{"compound": "Cu2SiTe3", "space_group": "Cc", "system": "point defect H_i", "method": "a hydrogen-like model (on r2SCAN's band mass)", "remark": "a hydrogen-like estimate", "acceptor transition level of the defect above the valence band maximum (HSE06) [eV]": 0.03, "HSE06 energy separation between the deepest defect level and the nearest band edge [eV]": 0.03}
{"compound": "Sc2RuSn", "space_group": "Fm-3m", "method": "r²SCAN", "ρ [g/cm3]": 6.71, "energy relative to competing phases [meV per atom]": 127, "energy of cohesion [eV/atom]": 4.96, "Fermi-level density of states [per eV per atom]": 0.50}
{"compound": "CaAl3 (10-10) surface", "space_group": "P6_3/mmc", "method": "r²SCAN", "surface energy γ [J/m2]": 0.9}
{"compound": "BaNi2P4 (013) surface", "space_group": "Cccm", "system": "spin polarization neglected", "method": "r²SCAN", "E_vac − EF [eV]": 3.8}
{"compound": "LiBa2Sr2BiTe3", "space_group": "P6_3/mmc", "method": "r2SCAN+rVV10", "V/N [Å3/atom]": 37}
{"compound": "RbCa2Mo2O8(OH)·H2O", "space_group": "Cm", "method": "HSE", "magnetic moment per atom [μB per atom]": 0.0}
{"compound": "β-P4S3I2 (121) surface", "method": "r2SCAN+rVV10", "surface energy γ [J/m2]": 0.2}
{"compound": "Mo4Ni6AlSi", "space_group": "R-3m", "method": "r²SCAN", "bulk modulus [GPa]": 252}
{"compound": "SbSiTe3", "space_group": "R-3", "experiment": "band gap 0.6 eV (powder, optical absorption edge)", "method": "HSE", "theoretical energy gap [eV]": 1.0}
{"compound": "Gd2GaHf3N3 (011) surface", "space_group": "Cmcm", "method": "r²SCAN", "E_vac − EF [eV]": 3.3}
{"compound": "Ba5Sb4Te3", "space_group": "I4/mmm", "method": "r2SCAN+rVV10", "V/N [Å3/atom]": 39}
{"compound": "Ca3Ni3Bi4", "space_group": "I-43d", "method": "r2SCAN+rVV10", "theoretical energy gap [eV]": 0.0}
{"compound": "KTlLa4O4Te3", "space_group": "Cmmm", "method": "GGA-PBEsol", "heat of formation [eV/atom]": -2.5}
{"compound": "Sr16PbSn7O32", "space_group": "P2/m", "method": "r2SCANh", "heat of formation [eV/atom]": -2.6}
{"compound": "NaNiSn", "space_group": "Pnma", "method": "OFR2", "ρ [g/cm3]": 5.84, "Fermi-level density of states [per eV per atom]": 0.42}
{"compound": "Ir3Pt5P3", "space_group": "I41md", "method": "r²SCAN", "ρ [g/cm3]": 16.71, "energy relative to competing phases [meV per atom]": 33, "energy of cohesion [eV/atom]": 5.83, "Fermi-level density of states [per eV per atom]": 0.41}